First-principles data

Sn2As2Se5 [P-3m1] by rev-vdW-DF2 -> c44 38.03 GPa, Poisson's ratio ν_H in the Hill approximation 0.242
1T-platinum ditelluride, +2% biaxial strain in the (0001) plane by hybrid DFT (HSE06) -> theoretical band gap 0.00 eV [measured: PtTe2 (layered 1T, P-3m1): band gap 0.5 eV (monolayer, scanning tunneling spectroscopy)]